DFT results

r²SCAN+rVV10 gives berlinite (AlPO4) in P3121 an ε(0) of 4.6. In the lab, it shows a static permittivity of 4.73 (berlinite, single crystal, in the basal plane, constant stress). r²SCAN+rVV10 predicts that Cs2GeSe3 in C2/m has a total magnetic moment per atom of 0.00 μB per atom. HSE06 predicts that tetragonal K₄OI₂ in I4/mmm, tetragonal has a computed Eg of 2.53 eV. rev-vdW-DF2 predicts that Li2BeF4 in I-42m has an atomic volume of 11.0 Å^3/atom. In experiments on Li2BeF4 (R-3), the volume is 10.82 Å³/atom (diffraction). r2SCAN predicts that monoclinic potassium dithioferrate (KFeS₂) in C2/c, monoclinic has an enthalpy of formation of -1.04 eV/atom. HSE06 gives ZrRhSb in F-43m a computed Eg of 1.54 eV. r2SCAN gives RbIrPbH6 in R3m an E_compound − E_competing phases of -6 meV per atom. r2SCAN predicts that Ba6P2NCl3 in C2/m has an enthalpy of formation of -1.81 eV/atom.